At the r2SCAN meta-GGA level, Ag2CrSiO5 in P4/nmm, no. 129 shows a magnetic moment of 0.22 μB per atom. According to HSE06 hybrid DFT, sarcopside-type Ni3P2O8 in P21/c (at 9 GPa) has a magnetic moment of 0.46 μB per atom. At the DFT (PBEsol) level, the Mn-Fe-Co compound Mn$_3$Fe$_4$Co in C2/m shows a magnetic moment of 1.68 μB per atom. At the PBE+U level, gadolinium manganese gallium germanide (GdMn$_6$GaGe$_5$) in P6mm shows a magnetic moment of 0.33 μB per atom. According to r²SCAN+rVV10, CaCoO2 in P4/mmm has a magnetic moment of 0.55 μB per atom. According to r2SCAN meta-GGA, hafnium vanadium oxide (HfVO$_4$) in Pc has a magnetic moment of 0.17 μB per atom. At the DFT (PBE) level, Ba2SnRuO6 in P4/mmm, no. 123 shows a magnetic moment of 0.22 μB per atom. At the r2SCAN meta-GGA level, FePtNi in P3m1 (-2% biaxial strain in the (0001) plane) shows a magnetic moment of 1.31 μB per atom. According to DFT (PBEsol), gadolinium gallium aluminum oxide (GdGa$_2$AlO$_6$) in R3 (cell parameters taken from InGa$_2$AlO$_6$) has a magnetic moment of 0.70 μB per atom. At the optB88-vdW level, Ba3ZrOsO7 in I4mm (on the lattice of Sr3ZrOsO7) shows a magnetic moment of 0.00 μB per atom. At the DFT (PBEsol) level, chromium dioxide in P4$_2$/mnm (cell parameters taken from MoO$_2$) shows a magnetic moment of 0.67 μB per atom. When unstrained CrO2 (tetragonal, P42/mnm) is measured, the saturation moment per atom is 0.667 μB (low temperature). At the r2SCAN meta-GGA level, the Mn-Fe-Co compound MnFe$_2$Co$_2$ in Fmmm shows a magnetic moment of 2.39 μB per atom. At the RPBE level, manganese iron tin germanide (MnFe$_5$Sn$_2$Ge$_2$) in Cm shows a magnetic moment of 1.11 μB per atom. At the HSEsol level, strontium ruthenium iron oxide (Sr$_2$RuFeO$_6$) in P4/mmm shows a magnetic moment of 0.52 μB per atom. At the WC level, iron platinum germanide (Fe$_6$PtGe) in P4/mmm (-2.4% [001] uniaxial strain, lateral dimensions fixed) shows a magnetic moment of 1.75 μB per atom. According to r2SCAN meta-GGA, Cr$_2$SbTe in P-6m2 has a magnetic moment of 1.75 μB per atom. According to DFT (PBEsol), the Ni-Fe compound NiFe in Pmmm has a magnetic moment of 1.58 μB per atom. When Fe0.5Ni0.5 (alloy, Fm-3m) is measured, the saturation moment per atom is 1.65 μB (magnetisation). At the r2SCAN meta-GGA level, Mn2PCl in R-3m shows a magnetic moment of 0.00 μB per atom. At the RPBE level, cesium hafnium vanadium bromide (Cs$_2$HfVBr$_6$) in P-3m1 shows a magnetic moment of 0.17 μB per atom. At the LAK level, tetragonal bilayer strontium ruthenate shows a magnetic moment of 0.34 μB per atom. According to DFT (PBE), chromium gallium oxide (CrGaO$_3$) in R32 (biaxial ε$_∥$ = +2.25%, (0001) plane) has a magnetic moment of 0.00 μB per atom. At the DFT (PBE) level, CrAl3O6 in R3 (at 3 GPa) shows a magnetic moment of 0.30 μB per atom. At the PBE+D3(BJ) level, trigonal ReMo3S5Se3 in P3m1, no. 156 (+1.6% (0001) biaxial strain) shows a magnetic moment of 0.04 μB per atom. At the PBEsol+U level, Co2WMoO8 in P2 (-2.4% uniaxial strain along [100]) shows a magnetic moment of 0.50 μB per atom. According to DFT (PBE), calcium manganese oxide (CaMn$_4$O$_8$) in R-3m (biaxial ε$_∥$ = +0.5%, (0001) plane) has a magnetic moment of 0.77 μB per atom. According to DFT (PBE), manganese tin arsenide (Mn$_3$SnAs) in R-3m (remark: not the ground state) has a magnetic moment of 0.00 μB per atom. According to r2SCAN meta-GGA, half-Heusler ErNiSb in F-43m (biaxial ε$_∥$ = -2.25%, (001) plane) has a magnetic moment of 1.00 μB per atom. According to DFT (PBE), barium iron tantalate in P4/mmm has a magnetic moment of 0.42 μB per atom. At the PBEsol+U level, copper chromium disulfide in R-3m shows a magnetic moment of 0.00 μB per atom. According to DFT (PBEsol), sodium nickelate in P-1 has a magnetic moment of 0.00 μB per atom. At the AM05 level, α-iron shows a magnetic moment of 2.16 μB per atom. Experiment gives it a saturation moment per atom of 2.22 μB (magnetization). According to DFT (PBE), Mn$_2$Co$_4$SiSb in R-3m has a magnetic moment of 1.33 μB per atom.